How well do first-principles methods describe Rb3(CO3)F (R-3c)?

Volume. Calculations give 18.16 Å³/atom with r²SCAN+rVV10, 18.72 Å³/atom with r2SCAN and 19.99 Å³/atom with PBE. In the lab it is 18.92 Å³/atom (diffraction).